Calculated properties

formula  space group  functional  bulk modulus [GPa]  expt.
monoclinic Al2Ge2O7  P2/m, no. 10  r²SCAN  214  -
monoclinic HfO6SnTi  P21/c, no. 14  r²SCAN  196  -
tetragonal Cl4CuGa  P-42c, no. 112  r²SCAN+U+rVV10  18  -
monoclinic Ga4O8Sn  C2/m, no. 12  r²SCAN  165  -
Zn5OS4  I-4  r²SCAN+rVV10  92  -
tetragonal SeTl  -  r²SCAN+rVV10  31  bulk modulus = 26.8 GPa (SeTl type (SeTl I), polycrystal, 298 K, high-pressure X-ray diffraction)
tetragonal H5IrLi4  I4/m, no. 87  r²SCAN  51  -
monoclinic As4BiHg4K8Sb3Sr4  Pm, no. 6  r²SCAN+rVV10  28  -
rhombohedral PbPtSe3  R-3, no. 148  r²SCAN+rVV10  51  -
monoclinic Au2CdO4Sn  P2/m, no. 10  r²SCAN+rVV10  138  -
orthorhombic B2TaTi  Pmc21, no. 26  r²SCAN  258  -
BaCdGeS4  Fdd2  r²SCAN+rVV10  38  -
monoclinic LiN6TaZr3  C2, no. 5  PBEsol  196  -
orthorhombic B2O3  Pbcn, no. 60  r²SCAN  164  B2O3 (amorphous): bulk modulus = 12.1 GPa (293 K)
FeN  Fm-3m  r²SCAN  223  FeN (P63/mmc): bulk modulus = 185 GPa (single crystal, single-crystal synchrotron XRD in a diamond anvil cell)
rhombohedral C2MgTa  R-3m, no. 166  r²SCAN  189  -
Ti2MnNi3Sb3  C2  r²SCAN  128  -
orthorhombic MnO3Se  Pnma, no. 62  r²SCAN+U  88  -
hexagonal MnZn3  P63/mmc, no. 194  r²SCAN  94  -
hexagonal AlBe4Pt  P-6m2, no. 187  r²SCAN  149  -
monoclinic Pt2SSeSn2  P21, no. 4  r²SCAN  121  -
Ba3Se4  C2/m  r²SCAN+rVV10  36  -
trigonal O3PdZn  P-31c, no. 163  r²SCAN+rVV10  176  -
cubic CrTc2Ti  Fm-3m, no. 225  PBEsol  262  -